Computed values

- monoclinic MgTe9 in C2: r2SCAN+rVV10 formation energy per atom -0.18 eV/atom
- monoclinic TiMgLi2O4 in Pc: r²SCAN formation energy per atom -2.85 eV/atom
- epsilon-Ti2N: GGA-PBEsol formation energy per atom -1.46 eV/atom; vs expt.: formation enthalpy -397.4 kJ/mol (handbook value quoted as experimental)
- monoclinic Ta2SnO6 in Cm: r²SCAN formation energy per atom -2.73 eV/atom